Within HSE06, WAlO4 (space group Cmmm) is found to have an average volume per atom of 9.8 Å^3/atom. Measurements on WAlO4 (C2/m) find a volume of 9.78 Å³/atom (diffraction).

SeTi3 (space group R-3c, no. 167) was studied in mBEEF, where its density of states within about 0.2 eV of the Fermi energy equals 1.241 states/eV per atom.

Within PBEsol, In3Pd2 (space group P-3m1, no. 164) (biaxial ε∥ = -2.4%, (0001) plane) (remark: doubtful: the k-mesh, or the interpolation on it, may be too coarse) is found to have an energy relative to the unstrained structure of 13.04 meV atom⁻¹ and an average in-plane stress (tensile positive) of -4.851 GPa.

Within MGGAC, indium monotelluride (space group C2/m, no. 12) (in the unit cell of InSe) is found to have a calculated minimum direct band gap of 1.990 eV. In the lab, unstrained InTe (tetragonal TlSe-type, I4/mcm) shows a band gap of 0.4 eV (77 K, scanning tunnelling spectroscopy).

AuClLi2 (space group Fm-3m, no. 225) was studied in HSE06, where its average volume per atom equals 18.5 Å^3/atom.

Rh10ScZr (space group C2/m, no. 12) ([100] axis strained uniaxially by -2.25%) was studied in PBEsol (remark: without LO-TO splitting), where its maximum zone-center phonon frequency (no LO-TO splitting) equals 259 cm^-1.

Ti3Ir2Si3 (space group P-62m) was studied in PET-OMAD-S (machine-learned potential), where its elastic stiffness c44 equals 101.2 GPa, its Poisson's ratio (Hill) equals 0.252, its longitudinal wave speed cL in a polycrystal equals 5.937 km s⁻¹, its isotropic aggregate VS equals 3.419 km s⁻¹ and its Debye temperature (elastic) equals 459.1 K.

fergusonite LuNbO4 (space group C2/c) (+1% biaxial strain in the (001) plane) was studied in PBEsol, where its energy relative to the unstrained structure equals 1.556 meV atom⁻¹ and its average in-plane stress (tensile positive) equals 2.061 GPa.

NaLi3Zr2Se6 (space group C2) was studied in evGW0@r2SCAN, where its calculated band gap Eg equals 2.16 eV.

Within LDA, CNS2Y4 (space group P2/m, no. 10) is found to have a density of states within about 0.2 eV of the Fermi energy of 0.224 states/eV per atom.

Within LDA, AsLa2Te (space group R-3m, no. 166) (biaxial ε∥ = +0.5%, (11-20) plane) is found to have a min. optical phonon freq. at Γ (imag. as negative) of 102.2 cm^-1.

Within r2SCAN+D3(BJ), Cl3H4NSn (space group R3, no. 146) (under 1.5 GPa) (remark: without LO-TO splitting) is found to have a maximum zone-center phonon frequency (no LO-TO splitting) of 3424 cm^-1.